formula & space group & case & method & computed band gap [eV] & measured \\
\hline
InTe & P6$_3$/mmc & biaxially strained by -1.2% in the (0001) plane & HSE06@PBE & 0.8 & InTe (P63/mmc): band gap = 1.8 eV (film, 2 layers, scanning tunnelling spectroscopy) \\